First-principles data

The V<sub>Pt</sub> (q = 0) defect in Mo<sub>6</sub>PtAl (Pm-3, no. 200) (32-atom cell) was studied in GGA-PBE, where its electronic DOS in a window of about ±0.4 eV centered on the Fermi energy equals 0.751 states/eV per atom.
The W<sub>Nb</sub> defect in TaNbCN (R3m, no. 160) (1 in 7) was studied in GGA-PBEsol, where its substitutional energy equals 1.93 eV.
Within GGA-PBE, HfWVC<sub>3</sub> (P3m1, no. 156) is found to have a lowest zone-center optical phonon frequency (negative if imaginary) of 94.79 1/cm.
Within GGA-PBE, alpha-zirconium(10-10) surface (P6<sub>3</sub>/mmc, no. 194) (11.0 Å film) is found to have a work function of 3.78 eV. Experimentally, Zr (P63/mmc) has a work function of 4.05 eV (photoelectric measurement).
Within PET-MAD-S 1.6 (machine-learned potential), pyrite palladium diselenide is found to have a volume per atom of 20.5 Å³ per atom. In experiments on PdSe2 (Pbca), the volume is 21.20 Å³/atom (diffraction).
ordered Sn<sub>0.5</sub>Ge<sub>0.5</sub>O<sub>2</sub> (Pmmm, no. 47) was studied in rigid-ion Morse (force field), where its bulk modulus K equals 244 GPa.
CsTlClI (P4mm, no. 99) was studied in GGA-PBE, where its Voigt–Reuss–Hill shear modulus equals 3.78 GPa, its E<sub>Hill</sub> equals 10.03 GPa, its elastic stiffness coefficient c<sub>11</sub> equals 19.22 GPa, its elastic stiffness coefficient c<sub>12</sub> equals 11.80 GPa and its elastic stiffness coefficient c<sub>13</sub> equals 3.59 GPa.
Within rSCAN, WMoN(100) surface (I-4m2, no. 119) (8.5 Å film) is found to have a work function of 4.08 eV.